Calculated properties

Formula, Space group, System, Method, Remark, Result, observed
Ir₄ScGd, F4̄3m, -, DFT (r2SCAN), -, computed energy band gap 0.00 eV, -
V6FeNi, Pm-3, -, DFT-PBE, -, mean atomic volume 12.6 Å3/atom, -
CdGdCsSe₃, Cmcm, -, PBE+U, -, lattice parameter along the a axis 4.346 angstrom; unit-cell edge length b 16.36 angstrom; c 11.31 angstrom, "a = 4.278, b = 15.832, c = 11.155 Å (153 K, diffraction, on the paper's own axes)"
ordered W₀.₂₅Mo₀.₇₅S₂, P6̄m2, -, DFT (LDA), doubtful: it includes the strain energy of another functional's geometry, enthalpy of formation -1.08 eV/atom, -
NiPd₂PtSi₄, Pm, -, SevenNet-0 (machine-learned potential), -, mean atomic volume 14.5 Å3/atom, -
Cd2STe, Cm, -, DFT-PBE, -, directional harmonic mean hole mass ⟨1/mh*⟩⁻¹ 0.179 m_e, -
AuPd, R3̄m, +2.25% equibiaxial strain in (0001), SevenNet-l3i5 (machine-learned potential), -, mean atomic volume 17.2 Å3/atom, -
Ga2BP3, Imm2, at 5 GPa, DFT (r2SCAN), -, mean atomic volume 16.3 Å3/atom, -
tiemannite (HgSe), -, -, DFT-PBEsol, -, mean atomic volume 28.9 Å3/atom, volume 27.98 Å³/atom (diffraction)
SnTaBa₂O₆, P4/mmm, +2.4% equibiaxial strain in (100), DFT-PBEsol, -, c 8.632 angstrom; ρ_calc 7.404 g/cm^3; ⟨dNN⟩ 2.222 angstrom; d_min(Ba–first shell) 2.954 angstrom; longest Ba bond length in the first coordination shell 3.050 angstrom; relative change in the (100) interplanar spacing -1.179 %, -
MnZrC, I4̄m2, -, DFT-PBEsol, -, net spin moment 0.64 μB/atom, -
ordered Mo₀.₂₅W₀.₇₅Te₂, Pm, -1.2% [100] uniaxial strain, PBE+D3(BJ), -, longest Te bond length in the first coordination shell 2.802 angstrom; avg. transverse strain εT 0.458 %, -
Al₆InSb₇, R3m, -, PET-OMat-S (machine-learned potential), without LO-TO splitting, ω_max(Γ) 315 cm⁻¹, -
TiMgN₂, P3m1, pressure: 12 GPa, DFT-PBEsol, -, computed energy band gap 0.37 eV, -
NiS, Fm3̄m, -0.5% equibiaxial strain in (001), WC, -, ⟨vF⟩ 7.043 10⁵ m/s, -
PbHfMgSrO₆, Pmm2, -, LAK, -, computed minimum direct energy gap 2.456 eV, -